* MoIr (No. 123): BLYP computed Eg 0.00 eV; vs expt.: MoIr (Pmma): band gap 0 eV (a metal, no gap)
* HfCuSi₂ (No. 129), (001) plane strained biaxially by +1.2%: DFT (r2SCAN) computed Eg 0.00 eV
* LiClF4 (I-4): RS-DDH computed Eg 8.25 eV
* In₃BN₄ (No. 215): PBEsol+SOC computed Eg 0.00 eV
* Sc₂S₂Te (No. 71), (100) plane strained biaxially by +1.5%: hybrid DFT (HSE06) computed Eg 1.54 eV
* Al3InSnO8 (Cm): hybrid DFT (HSE06) computed Eg 4.71 eV
* zinc indium selenide (ZnIn₂Se₄) (No. 111): evGW0@PBEsol computed Eg 1.79 eV; vs expt.: ZnIn2Se4 (I-4): band gap 1.82 eV
* W₄RhAl₅ (No. 83), same cell size and shape as Ru₄RhAl₅: hybrid DFT (HSE06) computed Eg 0.00 eV
* ordered In₀.₅Al₀.₅N (No. 156), at 4 gigapascals: MN15 computed Eg 3.82 eV; vs expt.: In0.5Al0.5N (alloy, wurtzite, P63mc): optical gap 2.56 eV (film, sputtered on sapphire, degenerate n-type 10^20-10^21 cm-3, Burstein-Moss shifted)
* ZnAlPS (No. 160): hybrid DFT (HSE06) computed Eg 3.02 eV
* Gd2S3-type scandium oxide (No. 62): hybrid DFT (HSE06) computed Eg 3.99 eV; vs expt.: Sc2O3 (Ia-3): band gap 6.0 eV (approximate)
* AlB₃N₃As (No. 6): hybrid DFT (HSE06) computed Eg 0.00 eV